Within LDA, perovskite cadmium metastannate is found to have a calculated band gap of 0.92 eV. In experiments on it, the optical gap is 3.0 eV (at an unstated temperature). Within PBE+D3(BJ), Cd2SeTe in P3m1 (+2.4% biaxial strain in the (0001) plane) is found to have an energy relative to the unstrained cell of 7.823 meV/atom and a mean in-plane stress, positive in tension of 1.619 GPa. TaNbCN in Pm (+2% biaxial strain in the (001) plane) was studied in PBEsol, where its longest distance from Nb to its first shell of neighbours equals 2.297 Å and its strain normal to the (001) plane equals -1.092 %. N7Nb4Ta3 in C2/m was studied in PBE, where its density of states within about 0.4 eV of the Fermi level equals 0.408 states/eV per atom. Within r2SCAN, TaW in Cmmm is found to have a bulk modulus of 256 GPa. Within PBE+D3(BJ), ordered Si0.5Ge0.5F4 in C2/m is found to have an energy of formation of -2.60 eV/atom. Within PBEsol, Al2N3Sc in P3m1 (remark: without LO-TO splitting) is found to have a top optical phonon of 765 cm-1. D1a MoNi4 was studied in PBE, where its volume equals 11.7 Å³/atom. Measurements on it find a volume of 11.66 Å³/atom (diffraction). Within PBEsol, ordered Sn0.25Si0.75O2 in P2/m (-1.6% isotropic strain within the (001) plane) is found to have a hole mass (harmonic mean over directions) of 1.422 m_e, an energy relative to the unstrained cell of 6.369 meV/atom and a mean in-plane stress, positive in tension of -6.896 GPa. Within PBE, BaSc2Si2 in P4mm is found to have an energy of formation of -0.36 eV/atom. Within RPBE, an isolated sheet of BiSbSeTe2 (biaxial strain ε∥ = +2%) (remark: doubtful) is found to have an electron affinity of 4.74 eV. wurtzite gallium monoarsenide (under +4.5% shear between [11-20] and [1-100]) was studied in bond-order (force field), where its energy relative to the unstrained cell equals 5.889 meV/atom and its shear stress equals 1.841 GPa. Within PBE, Co4CrTi in F-43m (-2.25% isotropic strain within the (001) plane) is found to have a volume of 11.8 Å³/atom. Within HSE06@PBE, K2ZnO2 in Immm is found to have a calculated smallest direct gap of 1.995 eV. Within PBE, ordered Ga0.4Al0.6Sb in Cm (-3% isotropic strain within the (001) plane) is found to have a mean electron mass of 0.15 m_e. Within PBE, LiMn2NaO4 in Pmm2 (remark: doubtful: it includes the strain energy of another functional's geometry) is found to have an energy of formation of -1.84 eV/atom.